compound; space group; case; functional; remark; result; experiment
orthorhombic Fe₂CoPt₃Ni₂; #25; -; PBEsol; doubtful; net magnetic moment μ 1.25 Bohr magnetons per atom; -
tetragonal RbPbInP₂; #115; -; PBEsol; -; "D_calc 4.344 g/cm^3; average nearest-neighbour interatomic distance 2.904 Å; cell parameter a 4.877 Å; c 7.543 Å; average of the 4 shortest interatomic distances from the Pb site 2.761 Å"; -
monoclinic TaMo₃S₆Se₂; #6; -2% (001) biaxial strain; PBEsol; doubtful; DOS within ~0.4 eV of E_F 0.275 states/eV per atom; -
B3BiAsSb; P3m1; -; PBE; -; "elastic stiffness c13 28.08 GPa; elastic stiffness c33 228.9 GPa; elastic stiffness c44 74.16 GPa; Poisson's ratio from the Hill-averaged bulk and shear moduli 0.161; polycrystalline P-wave velocity 5.466 km s⁻¹; transverse elastic wave velocity in the polycrystal 3.475 km s⁻¹"; -
orthorhombic HgGa₂S₄; #40; -; r2SCAN; -; volume 23.0 Å3/atom; HgGa2S4 (I-4): volume = 22.21 Å³/atom (diffraction)
rhombohedral CdCl₂; #166; fixed CdBr₂ cell; SCAN; -; computed direct band gap 4.086 eV; unstrained CdCl2 (R-3m): band gap = 6.4 eV (single crystal, near-normal-incidence reflectance)
tetragonal YErV₂O₈; #82; +1.5% (001) biaxial strain; PBEsol; -; "cell parameter a 5.080 Å; c 10.93 Å; D_calc 5.724 g/cm^3; average nearest-neighbour interatomic distance 1.833 Å; d_min(Er–first shell) 2.338 Å; longest center-to-vertex distance in the Er coordination polyhedron 2.372 Å"; -
ScInAl2N4; P3m1; -; PBEsol; -; "hole eff. mass (directional harmonic avg.) 0.581 m₀; Voigt–Reuss–Hill shear modulus 63.21 GPa; Hill-averaged Young's modulus 168.1 GPa; elastic stiffness c11 265.5 GPa; elastic stiffness c12 113.1 GPa"; -
Rb4Si2GeCS2; Cm; -; PBE+D3; doubtful; effective mass of electrons 0.26 m₀; -
wurtzite BP; -; -0.5% (0001) biaxial strain; SCAN; -; computed direct band gap 3.113 eV; BP (F-43m): smallest direct gap = 4.25 eV (film, photo- and electroreflectance)
hexagonal SiC; #194; +2% [11-20] uniaxial strain; PBE; -; "c 4.753 Å; D_calc 3.862 g/cm^3; average nearest-neighbour interatomic distance 2.032 Å; d_min(C–first shell) 2.032 Å; longest center-to-vertex distance in the C coordination polyhedron 2.060 Å; mean transverse normal strain -0.228 %"; unstrained SiC (4H, P63mc): density = 3.21 g/cm³
tetragonal PdGa₂; #140; -; PBE; -; computed E_gap 0.00 eV; -
monoclinic Sc₅AlN₆; #12; +1% (001) biaxial strain; PET-OMat-S (machine-learned potential); -; "E(ε) − E(0) 3.123 meV/atom; mean in-plane normal stress in the tension-positive convention 4.459 GPa"; -
Li2Cu2WS4; I-42m; -; PBE; -; volume 18.3 Å3/atom; -
orthorhombic TiSi₂O₆; #21; at 12 GPa; mBJ; -; computed direct band gap 5.346 eV; -
zinc-blende ZnTe; -; +3% [110] uniaxial strain; PBE; -; volume 29.9 Å3/atom; unstrained ZnTe (F-43m): volume = 28.08 Å³/atom (diffraction)
rhombohedral Ga₂Al₃As₅; #160; -; r2SCAN; -; effective mass of electrons 0.10 m₀; -
MnCl2; C2/m; +2.25% shear strain between [100] and [010]; rev-vdW-DF2; -; computed E_gap 1.67 eV; -
tetragonal Sr₂YNi₃O₈; #123; -; PBE+U; -; maximum local spin moment 1.570 Bohr magnetons; -
trigonal HfZrSe₄; #164; -; PET-OMAD-S+D3(BJ) (machine-learned potential); without LO-TO splitting; highest optical phonon frequency at Γ 271 1/cm; -
orthorhombic GeSe; #72; -; PET-OMAD-S (machine-learned potential); doubtful: it includes the strain energy of another functional's geometry; total energy with respect to the NaCl-type structure 91.55 meV/atom; -
MnP-type NiSi; Pnma; -; PBEsol; doubtful: it includes the strain energy of another functional's geometry; formation energy per atom -0.58 eV per atom; formation enthalpy = -86.3 kJ/mol, or -0.447 eV/atom
hexagonal WHfS₃Te; #187; -; LDA; doubtful: it includes the strain energy of another functional's geometry; formation energy per atom -0.93 eV per atom; -
ZrGeO4; P321; at 0.5 GPa; r2SCAN; -; computed E_gap 4.62 eV; -